orthorhombic Nb7C2N5 in Immm, biaxially strained by -1% in the (010) plane; PET-OMAD-S (machine-learned potential); volume per atom 10.5 Å³ per atom
tetragonal RhFe2Cr in I-4m2; MACE-MPA-0 (machine-learned potential); Voigt–Reuss–Hill shear modulus 82.91 GPa; Young's modulus E in the Hill approximation 210.4 GPa; elastic tensor component C11 217.7 GPa; elastic tensor component C12 111.1 GPa; elastic tensor component C13 123.7 GPa; elastic tensor component C33 215.3 GPa
Rh4Co4Hg4Al3Ga in P-43m, at 6 GPa; DFT (PBEsol); volume per atom 13.8 Å³ per atom
rhombohedral CuYSTe in R-3m; HSE06 hybrid DFT; computed bandgap 1.62 eV
In3Sc2N5 in C2/m, +1% uniaxial strain along [001]; TPSS; computed bandgap 1.27 eV
monoclinic Pb2Zn2GeO8 in C2/m; r2SCAN meta-GGA (remark: doubtful); hole effective mass (harmonic mean over directions) 3.199 m_0
PbGe3Se6 in Pm, +4.5% shear strain between [100] and [010]; r²SCAN+rVV10; computed bandgap 0.00 eV
Sc2Pd4ZnIn in R-3m, +1.5% biaxial strain in the (11-20) plane; r2SCAN meta-GGA; computed bandgap 0.00 eV
orthorhombic MoWSe4 in Cmm2; HSE06 hybrid DFT; computed direct gap Eg,dir 1.889 eV; vs measured: MoWSe4 (alloy, P63/mmc): smallest direct gap 1.56 eV (optical absorption at room temperature)
tetragonal V5Si3 in I4/mcm; DFT (PBEsol); mass per unit volume 5.555 g/cm3; mean nearest-neighbour distance 2.430 Å; a-axis lattice constant 9.309 Å; c-axis lattice parameter 4.677 Å; mean first-shell distance ⟨R⟩ for the V site 2.739 Å; vs measured: density 5.321 g/cm³ (X-ray), a = 9.429, c = 4.757 Å
hexagonal Na3Ba3As2Bi in P-62m, under an applied pressure of 3 GPa; vdW-DF3-opt2; volume per atom 29.0 Å³ per atom
rhombohedral Y5As in R-3m; r2SCAN meta-GGA; volume per atom 32.0 Å³ per atom